Task: estimate the r²SCAN result for Ac1 Al3 Pt1 in I4mm.
Answer: bulk modulus K 93 GPa

Q: What does r²SCAN give for CuCo2S4 (copper cobalt sulfide) in Fd-3m?
A: The bulk modulus K is 124 GPa.

Task: estimate the r²SCAN result for I3 Na1 O8 in P-4.
Answer: bulk modulus K 19 GPa

Task: estimate the r²SCAN result for Ag1 B1 Te2 in I-42d.
Answer: bulk modulus K 63 GPa

Task: estimate the r²SCAN result for Ge1 Mn1 Pd1 in P-62m.
Answer: bulk modulus K 119 GPa

Task: estimate the r2SCAN+rVV10 result for ε-diindium trisulfide.
Answer: bulk modulus K 86 GPa
When In2S3 (I41/amd) is measured, the bulk modulus is 57 GPa (powder, 300 K, synchrotron X-ray diffraction in a diamond anvil cell).

Q: What does r²SCAN give for Gd5 Mo2 O12 in C2/m?
A: The bulk modulus K is 166 GPa.

Q: What does r²SCAN give for Gd1 La3 O1 in Pm-3m?
A: The bulk modulus K is 48 GPa.

Task: estimate the r²SCAN result for Al1 Ge1 Pr1 in I4_1md.
Answer: bulk modulus K 81 GPa
Measurements on Al1 Ge1 Pr1 (I41md) find a bulk modulus of 81.4 GPa (synchrotron powder XRD in a diamond anvil cell).

Task: estimate the r2SCAN+rVV10 result for Dy5 In4 Ni2 in Pbam.
Answer: bulk modulus K 76 GPa

Q: What does r²SCAN give for Ba2 F1 In1 O3 in P4/nmm?
A: The bulk modulus K is 91 GPa.

Q: What does r2SCAN+rVV10 give for Cs3 F9 Hg2 K1 in P-3m1?
A: The bulk modulus K is 47 GPa.

Task: estimate the r²SCAN result for Al1 Ga3 Pu2 in P6_3/mmc.
Answer: bulk modulus K 81 GPa

Q: What does r2SCAN+rVV10 give for Pb1 Te1 Y2 in P4/mmm?
A: The bulk modulus K is 62 GPa.

Q: What does r²SCAN give for Ag2 Ge1 Mg1 S4 in Pc?
A: The bulk modulus K is 59 GPa.

Q: What does r2SCAN+U give for Fe2 O7 Ti2 in P-1?
A: The bulk modulus K is 200 GPa.

Task: estimate the r²SCAN result for Mo1 Ta4 in I4/m.
Answer: bulk modulus K 213 GPa

Q: What does r2SCAN+rVV10 give for Se8 Ti5 in C2/m?
A: The bulk modulus K is 63 GPa.

Task: estimate the r²SCAN result for Ba1 Ca1 Pb1 in Pnma.
Answer: bulk modulus K 28 GPa

Q: What does r2SCAN+rVV10 give for Hg1 Sb4 Sn2 Zn1 in I-4?
A: The bulk modulus K is 48 GPa.

Q: What does r²SCAN give for orthorhombic strontium metaplumbate in Pnma?
A: The bulk modulus K is 124 GPa.

Task: estimate the r²SCAN result for Bi24 O41 Sb2 in P222.
Answer: bulk modulus K 55 GPa

Q: What does r2SCAN+U give for Fe23 O25 in P-1?
A: The bulk modulus K is 170 GPa.
Measurements on Fe0.92O (alloy, NaCl structure (B1), Fm-3m) find a bulk modulus of 147 GPa (298 K, isothermal, hydrostatic in neon, pressure derivative fixed at 4, x-ray diffraction compression).

Task: estimate the r²SCAN result for Ga6Se7 in P21/m.
Answer: bulk modulus K 24 GPa

Q: What does r²SCAN give for Ru3AlSi2 in Pmma?
A: The bulk modulus K is 250 GPa.

Q: What does r2SCAN+rVV10 give for As3 Ge1 In1 Zn1 in Cm?
A: The bulk modulus K is 67 GPa.

Q: What does r²SCAN give for fluorite-type PtGa2 in Fm-3m?
A: The bulk modulus K is 135 GPa.

Q: What does r²SCAN give for O16 Sn7 Ti1 in Immm?
A: The bulk modulus K is 210 GPa.

Q: What does r²SCAN give for Cd1 Os2 Sc2 Zr1 in P4/mmm?
A: The bulk modulus K is 121 GPa.

Task: estimate the r²SCAN result for Ba1 Os1 Si1 in P4/nmm.
Answer: bulk modulus K 25 GPa

Q: What does r2SCAN+rVV10 give for Ga8Sb7As in F-43m?
A: The bulk modulus K is 57 GPa.

Q: What does r²SCAN give for Ca1 O6 Sn1 Ti2 in Amm2?
A: The bulk modulus K is 95 GPa.